1. In2GaAl3N6 in Cm: optB88-vdW theoretical smallest direct gap 1.864 eV
2. monoclinic HfO2 in P21/c: PBE0@PBE theoretical smallest direct gap 6.673 eV; vs experiment: smallest direct gap 5.61 eV (monoclinic, powder, 300 K, diffuse reflectance)
3. ordered Ba0.5Sr0.5TiO3 in Fm-3m, No. 225, strained +3.38% in shear between [001] and [110]: HSE03 theoretical smallest direct gap 2.806 eV; vs experiment: Ba0.5Sr0.5TiO3 (alloy, Pm-3m): smallest direct gap 3.96 eV (film, optical transmittance)
4. ZrPbO2Se in P4mm, No. 99, biaxially strained by +2% in the (100) plane: GW (G0W0@PBE) theoretical smallest direct gap 3.328 eV
5. CuAu-ordered Al0.5In0.5As in P-4m2, No. 115, +1.6% uniaxial deformation along [110], cell otherwise fixed: GW (G0W0@PBE) theoretical smallest direct gap 1.046 eV
6. GeSb2Te4, freestanding sheet: DFT (PBEsol) theoretical smallest direct gap 0.800 eV
7. ordered InSe0.5S0.5 in P3m1, No. 156, pressure: 4.5 GPa: r²SCAN+rVV10 theoretical smallest direct gap 1.126 eV
8. B4N3P in Cm, No. 8, strained +2.4% in shear between [010] and [100]: DFT (PBEsol) theoretical smallest direct gap 1.823 eV